{"formula": "Mg7S5SeTe", "sg": "R3m", "xc": "MACE-MPA-0 (machine-learned potential)", "shear modulus (Hill average) [GPa]": 40.51, "Young's modulus (Hill average) [GPa]": 100.9, "elastic constant C11 [GPa]": 117.5, "elastic constant C12 [GPa]": 40.47, "elastic constant C13 [GPa]": 38.13, "elastic constant C33 [GPa]": 127.5}
{"formula": "Ba3GeS4", "sg": "P4/mmm", "case": "on the lattice of Ba3SnS4", "xc": "DFT-PBEsol", "calculated band gap [eV]": 1.36}
{"formula": "MnLaSbO6", "sg": "P312", "case": "at 6 GPa", "xc": "DFT-PBEsol", "largest spin moment on one atom [μB]": 2.672, "magnetocrystalline anisotropy (positive for an easy axis) [meV/atom]": -0.001, "magnetocrystalline anisotropy per volume (positive for an easy axis) [MJ/m³]": -0.007, "orbital moment of the most magnetic element [μB]": -0.022}
{"formula": "B2Al3As4Sb", "sg": "Imm2", "xc": "LAK", "remark": "doubtful", "hole mass (harmonic mean over directions) [m_e]": 0.363}
{"formula": "AgAuSi4P4", "sg": "P2/c", "xc": "optPBE-vdW", "remark": "doubtful: it includes the strain energy of another functional's geometry", "formation energy [eV/atom]": 0.20}
{"formula": "Ga2Mg", "sg": "I4/mmm", "xc": "DFT-r2SCAN", "density [g/cm³]": 4.966, "mean distance to the nearest neighbour [Å]": 2.894, "lattice constant a [Å]": 3.023, "lattice constant c [Å]": 11.99, "mean distance from the Mg site to its 14 nearest neighbours [Å]": 3.118}
{"formula": "SnSc2Se", "sg": "Cmcm", "xc": "DFT-PBEsol", "density of states within about 0.2 eV of the Fermi level [states/eV per atom]": 0.515}
{"formula": "C10H8BrN3O2", "sg": "P21/m", "case": "+2% biaxial strain in the (001) plane", "xc": "DFT-r2SCAN", "remark": "doubtful: the k-points may have missed a band edge, or a crossing of bands", "hole mass (harmonic mean over directions) [m_e]": 5.239}
{"formula": "PtFe2B2", "sg": "P4/mbm", "xc": "DFT (LDA)", "volume [Å³/atom]": 9.3}
{"formula": "AlBiF6", "sg": "R-3", "xc": "DD-r²SCANH", "onset of strong absorption (10 per μm) [eV]": 9.591, "reflectance at 589 nm [%]": 3.652, "refractive index at 589 nm": 1.472, "extinction coefficient at 589 nm": 0.000, "refractive index at 193 nm": 1.577, "extinction coefficient at 193 nm": 0.000}
{"formula": "NiCo4Ru", "sg": "Amm2", "xc": "vdW-DF", "density of states within about 0.2 eV of the Fermi level [states/eV per atom]": 1.162, "spin polarisation near the Fermi level [%]": -16.42, "largest spin moment on one atom [μB]": 1.643}
{"formula": "C8H18N4O6", "sg": "P21/c", "case": "at 2 GPa", "xc": "PET-OMAD-S+D3(BJ) (machine-learned potential)", "volume [Å³/atom]": 7.2, "experiment": "C8H18N4O6 (P21/c) at ambient pressure: volume = 9.10 Å³/atom (300 K, diffraction)"}